Crystal, Symmetry, System, Theory, Result, experimental value
FeAl2O4 spinel, -, -, MS2, volume 9.6 Å³/atom, volume 9.69 Å³/atom (diffraction)
CuF, F-43m, -, AM05, lattice constant a 4.791 Å, -
B1 CeS, -, -, PBEsol, energy of formation -2.09 eV/atom, "formation enthalpy -456.5 kJ/mol (cubic, 298 K)"
orthorhombic OsB2, Pmmn, -, LDA, bulk modulus 342 GPa, bulk modulus 343 GPa (equation of state)
BaCuSeF, "P4/nmm, tetragonal", on the r2SCAN structure, r2SCANh, computed band gap 2.42 eV, band gap 3.0 eV (optical measurement)
ZnCr2O4, Fd-3m, on the r2SCAN+U structure, mBJ, computed least direct gap 4.07 eV, -
BaSi2O5, Pnma, -, LDA, volume 14.4 Å³/atom, volume 15.05 Å³/atom (diffraction)
TmAu2, "I4/mmm, tetragonal", -, vdW-DF-cx, volume 19.6 Å³/atom, volume 19.69 Å³/atom (diffraction)
SrGa2S4, "Fddd, orthorhombic", -, r2SCAN, electronic permittivity 4.83, -
Pb5Ge3O11, "P3, trigonal", -, r2SCAN, cohesive energy 4.53 eV per atom, -
KEuGeS4, "P2_1, monoclinic", -, r2SCANh, spin moment of Eu 6.28 μB, -
chalcopyrite CuInS2, -, -, HSE06+D3, volume 20.6 Å³/atom, volume 21.20 Å³/atom (diffraction)
wittichenite BiCu3S3, -, -, r2SCAN+rVV10, highest phonon at Γ with LO-TO splitting 357 cm⁻¹, -
BiMnO3, C2/c, -, PBEsol, energy of formation -1.45 eV/atom, -
hexagonal La2O3, P-3m1, -, r2SCAN+D4, energy of formation -3.74 eV/atom, "formation enthalpy -428.7 kcal/mol (hexagonal, 298.15 K)"
YGa2, "P6/mmm, hexagonal", on the r2SCAN structure, RPA, cohesive energy 3.98 eV per atom, -
rock-salt NaF, Fm-3m, -, revTPSS, bulk modulus 44 GPa, "bulk modulus 46.4 GPa (300 K, Birch equation fit, diamond anvil X-ray diffraction)"
Fe4O5, "Cmcm, orthorhombic", -, B3LYP, net moment 0.53 μB/atom, -
BaMnF4, "Cmc2_1, orthorhombic", -, HSE06+D3, isotropic shear modulus 24.1 GPa; isotropic Young's modulus 63.5 GPa; isotropic Poisson's ratio 0.319; elastic constant C11 143 GPa; elastic constant C12 39.4 GPa; elastic constant C13 59.8 GPa, -
KTP-type KTiO(AsO4), -, -, HSE06, computed band gap 5.03 eV, "optical gap 3.22 eV (along b, polarized transmission)"
MoSi2-type OsAl2, -, -, revTPSS, lattice constant a 3.151 Å; lattice constant c 8.313 Å, "a = 3.162, c = 8.302 Å"
NaCl, -, -, RPBE, electronic permittivity 2.36, electronic permittivity 2.25 (cubic)
kagome-staircase Ni3V2O8, -, -, optB86b-vdW, spin moment of Ni 1.45 μB, "ordered moment 2.4 μB (single crystal, for Ni, 0.1 K, single-crystal neutron diffraction)"
Ba6BiB3S12, P21/c, -, PBE0, computed least direct gap 4.21 eV, -